Calculated properties

InAl5As3Bi3 (#156) / r2SCAN / shear modulus (Hill average): 30.15 GPa / Young's modulus (Hill average): 76.19 GPa / elastic constant C11: 98.27 GPa / elastic constant C12: 35.05 GPa / elastic constant C13: 26.99 GPa / elastic constant C33: 108.7 GPa
FrTlMnF5 (#47) / Hartree-Fock / shear modulus (Hill average): 8.67 GPa / Young's modulus (Hill average): 22.61 GPa / highest zone-centre vibration of the computed cell: 583.6 cm⁻¹ / largest spin moment on one atom: 3.629 μB / Poisson's ratio (Hill average): 0.304 / longitudinal speed of sound in a polycrystal: 2.478 km/s
ZrTaAg8 (#65) / MACE-MPA-0 (machine-learned potential) / shear modulus (Hill average): 26.68 GPa / Young's modulus (Hill average): 73.17 GPa / Poisson's ratio (Hill average): 0.371 / longitudinal speed of sound in a polycrystal: 3.558 km/s / transverse speed of sound in a polycrystal: 1.611 km/s / elastic Debye temperature: 205.1 K
Mn2Fe3Rh2Ni3 (#123) / PET-OMat-S (machine-learned potential) / shear modulus (Hill average): 86.90 GPa / Young's modulus (Hill average): 200.4 GPa / elastic constant C11: 223.4 GPa / elastic constant C12: -47.10 GPa / elastic constant C13: 90.29 GPa / elastic constant C33: 225.0 GPa
Lu5Se4P (#139) / SevenNet-l3i5 (machine-learned potential) / shear modulus (Hill average): 31.58 GPa / Young's modulus (Hill average): 84.21 GPa / elastic constant C11: 129.7 GPa / elastic constant C12: 90.91 GPa / elastic constant C13: 43.71 GPa / elastic constant C33: 145.8 GPa
W2B3 (#44) / SevenNet-0 (machine-learned potential) / shear modulus (Hill average): 74.53 GPa / Young's modulus (Hill average): 205.1 GPa / Poisson's ratio (Hill average): 0.376 / longitudinal speed of sound in a polycrystal: 5.297 km/s / transverse speed of sound in a polycrystal: 2.363 km/s / elastic Debye temperature: 369.0 K
CaTiP2O8 (#12) / MACE-MPA-0 (machine-learned potential) / shear modulus (Hill average): 49.33 GPa / Young's modulus (Hill average): 119.3 GPa / Poisson's ratio (Hill average): 0.209 / longitudinal speed of sound in a polycrystal: 6.675 km/s / transverse speed of sound in a polycrystal: 4.049 km/s / elastic Debye temperature: 569.8 K
FeAl5 (#189) / SevenNet-0 (machine-learned potential) / shear modulus (Hill average): 39.87 GPa / Young's modulus (Hill average): 106.8 GPa / elastic constant C11: 177.1 GPa / elastic constant C12: 94.52 GPa / elastic constant C13: 72.25 GPa / elastic constant C33: 166.7 GPa
CrInF6 (#148) / PBEsol / shear modulus (Hill average): 29.24 GPa / Young's modulus (Hill average): 65.64 GPa / elastic constant C11: 57.85 GPa / elastic constant C12: -8.53 GPa / elastic constant C13: 28.87 GPa / elastic constant C33: 88.40 GPa
Al6W5Ru (#71) / PET-OMat-S (machine-learned potential) / shear modulus (Hill average): 62.58 GPa / Young's modulus (Hill average): 168.3 GPa / Poisson's ratio (Hill average): 0.345 / longitudinal speed of sound in a polycrystal: 4.980 km/s / transverse speed of sound in a polycrystal: 2.425 km/s / elastic Debye temperature: 326.2 K
Mn3B (#121) / MACE-MPA-0 (machine-learned potential) / shear modulus (Hill average): 132.4 GPa / Young's modulus (Hill average): 331.8 GPa / elastic constant C11: 353.9 GPa / elastic constant C12: 200.6 GPa / elastic constant C13: 121.9 GPa / elastic constant C33: 415.4 GPa
ZrCu4Zn (F-43m) / PET-OMat-S (machine-learned potential) / shear modulus (Hill average): 52.47 GPa / Young's modulus (Hill average): 138.2 GPa / elastic constant C11: 172.8 GPa / elastic constant C12: 102.3 GPa / elastic constant C44: 68.51 GPa / Poisson's ratio (Hill average): 0.317
cubic perovskite KTaO3, initial space group: Pm-3m / PBEsol / shear modulus (Hill average): 129.0 GPa / Young's modulus (Hill average): 319.6 GPa / elastic constant C11: 455.7 GPa / elastic constant C12: 78.12 GPa / elastic constant C44: 99.50 GPa [measured: shear modulus = 124 GPa, Young's modulus = 316 GPa, C11 = 434.4 GPa (cubic perovskite, single crystal, Brillouin scattering), C12 = 102.7 GPa (cubic perovskite, single crystal, Brillouin scattering), C44 = 107.1 GPa]
Cs2HfClBr5 (#107) / PET-MAD-S 1.6 (machine-learned potential) / shear modulus (Hill average): 6.17 GPa / Young's modulus (Hill average): 15.71 GPa / elastic constant C11: 21.49 GPa / elastic constant C12: 4.90 GPa / elastic constant C13: 8.22 GPa / elastic constant C33: 18.32 GPa
C6H5ClN2 (#2) / PET-MAD-S 1.6+D3(BJ) (machine-learned potential) / shear modulus (Hill average): 7.47 GPa / Young's modulus (Hill average): 19.36 GPa / Poisson's ratio (Hill average): 0.295
CsKOsO4 (#82), constrained to the CsRbOsO4 lattice / r2SCAN / shear modulus (Hill average): 3.86 GPa / Young's modulus (Hill average): 10.53 GPa / elastic constant C11: 24.72 GPa / elastic constant C12: 8.65 GPa / elastic constant C13: 8.35 GPa
Ca2AlSbO6 (#225) / MACE-MPA-0 (machine-learned potential) / shear modulus (Hill average): 97.73 GPa / Young's modulus (Hill average): 244.1 GPa / elastic constant C11: 276.6 GPa / elastic constant C12: 104.5 GPa / elastic constant C44: 106.4 GPa / Poisson's ratio (Hill average): 0.249
Cu2Pb2PBi3 (C2) / PET-MAD-S 1.6 (machine-learned potential) / shear modulus (Hill average): 10.03 GPa / Young's modulus (Hill average): 28.08 GPa / Poisson's ratio (Hill average): 0.399 / longitudinal speed of sound in a polycrystal: 2.676 km/s / transverse speed of sound in a polycrystal: 1.096 km/s / elastic Debye temperature: 119.1 K
FeCoSi (#194) / r2SCAN (remark: doubtful) / shear modulus (Hill average): 63.06 GPa / Young's modulus (Hill average): 171.5 GPa / elastic constant C11: 352.7 GPa / elastic constant C12: 167.4 GPa / elastic constant C13: 111.2 GPa / elastic constant C33: 357.9 GPa
LaCuO3 (#40) / SevenNet-l3i5 (machine-learned potential) / shear modulus (Hill average): 42.95 GPa / Young's modulus (Hill average): 114.2 GPa / Poisson's ratio (Hill average): 0.330 / longitudinal speed of sound in a polycrystal: 5.368 km/s / transverse speed of sound in a polycrystal: 2.704 km/s / elastic Debye temperature: 373.1 K
Ca3Ga4Pb2 (#12) / PET-OMat-S (machine-learned potential) / shear modulus (Hill average): 20.43 GPa / Young's modulus (Hill average): 51.98 GPa / Poisson's ratio (Hill average): 0.273 / longitudinal speed of sound in a polycrystal: 3.351 km/s / transverse speed of sound in a polycrystal: 1.874 km/s / elastic Debye temperature: 210.2 K
Ca4SiGe3 (#8), constrained to the Sr4SiGe3 lattice / SevenNet-l3i5 (machine-learned potential) / shear modulus (Hill average): 16.33 GPa / Young's modulus (Hill average): 37.75 GPa / Poisson's ratio (Hill average): 0.156 / longitudinal speed of sound in a polycrystal: 3.716 km/s / transverse speed of sound in a polycrystal: 2.373 km/s / elastic Debye temperature: 252.5 K
Ba3ScSn2O9 (#164) / MACE-MPA-0 (machine-learned potential) / shear modulus (Hill average): 66.89 GPa / Young's modulus (Hill average): 170.6 GPa / elastic constant C11: 213.5 GPa / elastic constant C12: 80.27 GPa / elastic constant C13: 85.30 GPa / elastic constant C33: 211.5 GPa
Cs2LiSbCl6 (#225) / r2SCAN / shear modulus (Hill average): 12.72 GPa / Young's modulus (Hill average): 32.36 GPa / elastic constant C11: 38.49 GPa / elastic constant C12: 16.24 GPa / elastic constant C44: 13.91 GPa